First-principles data

crystal & symmetry & system & method & remark & electron work function [eV] & experimental value \\
\hline
V & Im-3m & (10-11) surface, 10.2 Å film & r²SCAN & - & 4.88 & V (Im-3m): work function = 4.44 eV (contact potential) \\
Fe3CoNi6 & P21/m & (010) surface, 8.0 Å film & r²SCAN & - & 4.93 & - \\
Ti8Nb & I4/mmm & (001) slab, d_slab = 4.0 Å & PBEsol & - & 4.20 & - \\
RuPt & P-6m2 & (11-20) slab, d_slab = 4.1 Å & PBEsol & - & 5.16 & - \\
SrCa3Rh & P-1 & (001) surface, 14.1 Å film & SCAN+rVV10 & - & 2.72 & - \\
Ta4WC5 & - & (100) slab, roughly 14 Å in thickness, a {211} face of the cubic parent, outermost tantalum substituted with vanadium & r²SCAN & doubtful & 4.52 & - \\
MgSc3Ir2 & P4/mmm & (110) surface, 6.6 Å film & rev-vdW-DF2 & - & 3.85 & - \\
V11Cr & Cmmm & (010) slab, d_slab = 6.3 Å & r²SCAN & - & 4.92 & - \\
KMnSb & P4/nmm & (100) surface, 6.8 Å film & r²SCAN & not the ground state; doubtful & 2.44 & - \\
AuCuIn & I4/mmm & (001) slab, d_slab = 20.4 Å & r2SCAN+SOC & - & 4.31 & - \\
TiTa2NbMo4 & R-3m & (11-20) slab, d_slab = 4.5 Å & r²SCAN & - & 4.57 & - \\
TaSe2 (tantalum diselenide) & R-3m & 2D sheet, 1-layer slab & r2SCAN+D3(BJ) & - & 4.73 & TaSe2 (P63/mmc): work function = 5.5 eV (film, 4 layers, in-situ ultraviolet photoemission) \\
ordered PdIn0.5Al0.5 & P4/mmm & (110) slab, d_slab = 13.0 Å & HISS & doubtful & 4.73 & - \\
MoPd2Au2 & P-3m1 & (10-10) slab, d_slab = 7.2 Å & vdW-DF3-opt2 & - & 5.21 & - \\
Au3GeSb & P-1 & (010) slab, d_slab = 12.4 Å & PBEsol+D3(BJ) & - & 4.50 & - \\
CrCo3 & Pm-3m & (111) slab, d_slab = 8.0 Å & PBEsol & doubtful & 5.20 & - \\
Ag2AlTe3 & Cc & (010) surface, 19.9 Å film & HSE06 & - & 5.75 & - \\
HfZrVS6 & P312 & 2D sheet, N = 2 layers & r2SCAN+D3(BJ) & - & 6.27 & - \\
VMo3Ga2C2 & P3m1 & (11-20) slab, d_slab = 6.0 Å & PBEsol & - & 4.03 & - \\
Ta2CN & Cmc21 & (110) slab, d_slab = 8.2 Å & HSE06 & - & 2.89 & - \\
TaRh2 & Pnma & (001) slab, d_slab = 8.2 Å & r²SCAN & - & 4.20 & - \\
ordered Mg0.5Zn0.5La & Fm-3m & (110) slab, d_slab = 10.7 Å & HSE06 & - & 2.99 & - \\
RuCuAl2 & Fm-3m & (110) surface, 10.5 Å film & rev-vdW-DF2 & - & 4.91 & - \\
PtAg2 & - & (10-11) slab, around 11 Å thick, {511} surface in the parent cubic setting & TASK & - & 4.13 & - \\